Simulation summary

Ta2O5 [Cmmm, no. 65], Mn(Ta) defect, 1-in-12 replacement by r²SCANh → calculated width of the largest electronic gap close to EF 1.521 eV, calculated energy separation between the highest filled and lowest empty states 0.307 eV, total spin moment per cell 2 μB, largest local magnetic moment (spin contribution) 2.731 μB; vs experiment: undoped Ta2O5 (phase not stated): band gap = 4.0 eV
Mg2V2O7 [C2/c] by HSEsol → calculated width of the largest electronic gap close to EF 4.697 eV, calculated energy separation between the highest filled and lowest empty states 4.697 eV
K3CrH6 [Fm-3m, no. 225] by r²SCAN+rVV10 → calculated width of the largest electronic gap close to EF 3.001 eV, calculated energy separation between the highest filled and lowest empty states 3.001 eV
BaYAgSSe2 [Cmcm, no. 63], Sb(Se) defect, 1-in-12 replacement by r²SCAN (remark: doubtful) → calculated width of the largest electronic gap close to EF 0.997 eV
SnGeO2 [P4/nmm], neutral H interstitial, 32-atom cell by HSE06 → calculated width of the largest electronic gap close to EF 1.112 eV, calculated energy separation between the highest filled and lowest empty states 0.000 eV
HgZnSTe [P63mc], Se substituting for Te, 1 in 8 by r²SCAN0 → calculated width of the largest electronic gap close to EF 1.464 eV, calculated energy separation between the highest filled and lowest empty states 1.464 eV
ZrSe2Br2 [C2/m, no. 12], Hf(Zr) defect, 1-in-10 replacement by LDA → calculated width of the largest electronic gap close to EF 1.075 eV, calculated energy separation between the highest filled and lowest empty states 1.075 eV
LiBa4Ta3O12 [Im-3m, no. 229], V(O)[0] defect (5-fold site), 40-atom simulation cell by HSE06 → calculated width of the largest electronic gap close to EF 2.998 eV, calculated energy separation between the highest filled and lowest empty states 0.000 eV, largest local magnetic moment (spin contribution) 0.204 μB
YAgS2 [P3m1, no. 156] by r²SCAN+D3(BJ) → calculated width of the largest electronic gap close to EF 2.469 eV, calculated energy separation between the highest filled and lowest empty states 2.469 eV
CuPbAsS3 [Pmn21] by PBEsol → calculated width of the largest electronic gap close to EF 0.731 eV, calculated energy separation between the highest filled and lowest empty states 0.731 eV; vs experiment: band gap = 1.33 eV (295 K)
hexagonal perovskite Ba5Nb4O15 by LDA → calculated width of the largest electronic gap close to EF 2.660 eV, calculated energy separation between the highest filled and lowest empty states 2.660 eV; vs experiment: band gap = 3.78 eV (powder, diffuse reflectance)
Ca2Sb2O7 [Imma], P substituting for O (2-fold site), 1 in 28 by HSE06 → calculated width of the largest electronic gap close to EF 1.627 eV, calculated energy separation between the highest filled and lowest empty states 1.627 eV, total spin moment per cell 1 μB, largest local magnetic moment (spin contribution) 0.487 μB; vs experiment: undoped Ca2Sb2O7 (Imma): band gap = 4.02 eV